Hf$_{2}$Ni$_{4}$ZnAl [P$\bar{3}$m1], (10$\bar{1}$0) facet, 10.5 Å film by DFT (LDA) → calculated bandgap 0.00 eV
TaRh$_{2}$Al [P4/mmm], (110) facet, 6.1 Å film by DFT-PBEsol → calculated bandgap 0.00 eV
CaIrO3 [Cmcm], (110) surface, 6.0 Å film by DFT-HSE06 (remark: doubtful) → calculated bandgap 1.01 eV; vs experiment: bulk CaIrO3 (post-perovskite, Cmcm): band gap = 0.34 eV (resistivity)
Ag8Cu [P-1] by DFT-HSE06 → calculated bandgap 0.00 eV
Li2O [P42/mnm], (001) surface, 9.2 Å film by rev-vdW-DF2 → calculated bandgap 3.02 eV; vs experiment: bulk Li2O (Fm-3m): band gap = 8.0 eV
BaSc$_{2}$S$_{3}$ [P$\bar{3}$m1], (11$\bar{2}$0) facet, 7.6 Å film by DFT-HSE06 → calculated bandgap 0.00 eV
LaPt$_{2}$Ge [Cmcm] by DFT-HSE06 → calculated bandgap 0.00 eV
MgPd$_{5}$Al$_{4}$ [P4/mmm] by DFT-r2SCAN → calculated bandgap 0.00 eV
HgTeCl [P$\bar{1}$] by GW (G0W0@r2SCAN) → calculated bandgap 1.44 eV
Cu$_{2}$TeBr$_{6}$ [R$\bar{3}$], atomically thin sheet, 2 layers by HISS → calculated bandgap 2.91 eV
CdGa4Sb4S [R3m], (11-20) surface, 6.4 Å film by DFT-HSE06 → calculated bandgap 0.89 eV
Pt$_{3}$Ag$_{2}$ [R$\bar{3}$m], (10$\bar{1}$1) facet, 7.2 Å film by DFT-HSE06 → calculated bandgap 0.00 eV
Mn$_{2}$Pt$_{5}$Zn, thin film exposing the (100) face, about 8 Å thick ({110} on the underlying cubic axes), with Cr for the outermost Mn by DFT-PBEsol → calculated bandgap 0.00 eV
Hg$_{3}$Se$_{2}$Te [Cc], (010) facet, 6.7 Å film by DFT-PBEsol → calculated bandgap 0.73 eV
Ba$_{4}$SbTe$_{2}$Cl [I4/mmm], (100) facet, 6.9 Å film by DFT-HSE06 → calculated bandgap 1.53 eV
FeGe$_{2}$, thin film exposing the (100) face, about 9 Å thick, with Sn for the outermost Ge by DFT-PBEsol → calculated bandgap 0.00 eV
ordered Sn$_{0.5}$Ge$_{0.25}$Si$_{0.25}$ [P$\bar{3}$m1], (10$\bar{1}$0) facet, 14.6 Å film, hydrogen-capped by r2SCAN+SOC → calculated bandgap 0.00 eV
Ta$_{3}$Te$_{4}$ [P6$_{3}$/m], (0001) facet, 3.6 Å film by HISS → calculated bandgap 0.00 eV
Zr$_{3}$Ga$_{7}$ [C2/m], (100) facet, 15.0 Å film by v2-sregTM → calculated bandgap 0.00 eV
RbAgHgSe$_{2}$ [I$\bar{4}$m2] by r2SCAN+rVV10 → calculated bandgap 0.40 eV
FeNi$_{5}$ [P4/mmm], (110) facet, 10.4 Å film by DFT-HSE06 → calculated bandgap 0.00 eV
HfRhAs, thin film exposing the (10$\bar{1}$0) face, about 11 Å thick (on the ordered crystal's own axes), with Ti for the outermost Hf by DFT-r2SCAN → calculated bandgap 0.00 eV
MgI$_{2}$ [P3m1], atomically thin sheet, 2 layers by HSEsol → calculated bandgap 4.48 eV
AgCdAlTe3 [Cm] by DFT-r2SCAN → calculated bandgap 0.90 eV